Simulation summary

[N12-SX] MgHg5S2Te4 (P3m1): computed band gap = 0.00 eV
[MS2] hexagonal Bi1 Li1 (P63/mmc, hexagonal) (remark: doubtful): density of states within about 0.2 eV of the Fermi level = 0.389 states/eV per atom
[GFN1-xTB (tight binding)] orthorhombic Al7 In1 N2 P6 (Pmm2, orthorhombic), under uniaxial strain of +1.2% in the [010] direction: volume = 20.1 Å³/atom
[PET-OMat-S (machine-learned potential)] Mn3Ni5 (Cmmm), -2% uniaxial strain along [010]: energy relative to the unstrained cell = 1.792 meV/atom, uniaxial stress, positive in tension = -2.345 GPa
[PBEsol+DMFT] Fe4PdAl5 (P4/mmm): largest lasting moment of a d shell in the paramagnet = 0.678 μB, largest instantaneous moment of a d shell = 1.761 μB, mass enhancement of the quasiparticles = 1.668
[r2SCAN+D3(BJ)] C20H10Br8O4 (P-1) (remark: doubtful): electron effective mass = 2.16 m_e
[SevenNet-l3i5 (machine-learned potential)] tetragonal Au2 La1 O4 (I41/a, tetragonal) (remark: without LO-TO splitting): highest zone-center phonon = 497 cm-1
[TASK] Hf2SnS5Se (P3m1), +3% biaxial strain in the (0001) plane: hole mass (harmonic mean over directions) = 0.409 m_e
[r2SCAN] orthorhombic Ce2 Cl5 O2 (Cmmm, orthorhombic), biaxially strained by -1.5% in the (010) plane (remark: doubtful): density of states within about 0.2 eV of the Fermi level = 0.705 states/eV per atom
[CHGNet 0.3.0 (machine-learned potential)] tetragonal Ga4 Hg1 In1 Se8 (P-42m, tetragonal), biaxially strained by -0.5% in the (001) plane: volume = 27.2 Å³/atom
[SevenNet-0 (machine-learned potential)] LaNiO3 (R-3c), -1.5% biaxial strain in the (0001) plane: energy relative to the unstrained cell = 3.103 meV/atom, mean in-plane stress, positive in tension = -2.866 GPa
[r2SCAN] cubic Co1 Ge1 Ir1 Sc1 (F-43m, cubic): magnetic moment = 0.26 μB/atom
[HSE06] monoclinic Cr2 Hf1 N2 Ti1 (Pm, monoclinic) (remark: doubtful): magnetic moment = 0.34 μB/atom
[r2SCAN] R-Nb2O5, biaxially strained by +0.75% in the (100) plane: volume = 14.1 Å³/atom [lab value: unstrained Nb2O5 (C2/m): volume = 14.64 Å³/atom (diffraction)]
[PBEsol] W2MoSi5C8 (R3m): volume = 11.2 Å³/atom
[r2SCAN] wurtzite MgTe, under uniaxial strain of -3% in the [11-20] direction: volume = 33.4 Å³/atom [lab value: unstrained MgTe (P63mc): volume = 32.42 Å³/atom (diffraction)]
[r2SCAN] rhombohedral Cu1 Lu1 O3 (R-3c, rhombohedral): formation energy = -2.18 eV/atom
[HSE06] tetragonal Ge1 Ni1 (I4/mmm, tetragonal): computed band gap = 0.00 eV
[TPSS] tetragonal Mn1 Zr2 (I4/mmm, tetragonal): density of states within about 0.2 eV of the Fermi level = 1.254 states/eV per atom, mean Fermi velocity = 2.587 10⁵ m/s
[HSE06] monoclinic Mg1 Mn2 S2 Se4 Zn3 (Cm, monoclinic): magnetic moment = 0.83 μB/atom
[HSE06+D3] orthorhombic H1 Rh1 S2 (Pmn21, orthorhombic), biaxially strained by +0.8% in the (010) plane: longest distance from Rh to its first shell of neighbours = 2.388 Å, strain normal to the (010) plane = -0.909 %
[PBEsol] orthorhombic B2 Cr1 V1 (Amm2, orthorhombic), biaxially strained by +1.5% in the (001) plane: density of states within about 0.2 eV of the Fermi level = 0.579 states/eV per atom, mean Fermi velocity = 3.413 10⁵ m/s, energy relative to the unstrained cell = 7.743 meV/atom, mean in-plane stress, positive in tension = 9.551 GPa
[GFN1-xTB (tight binding)] monoclinic Ge2 Sn3 (Cm, monoclinic), +1.2% [100]/[010] shear strain: energy relative to the unstrained cell = -1.080 meV/atom, shear stress = 0.174 GPa
[PBEsol+DMFT] Mn3Al3SiGe2 (Amm2): largest lasting moment of a d shell in the paramagnet = 0.113 μB, largest instantaneous moment of a d shell = 1.810 μB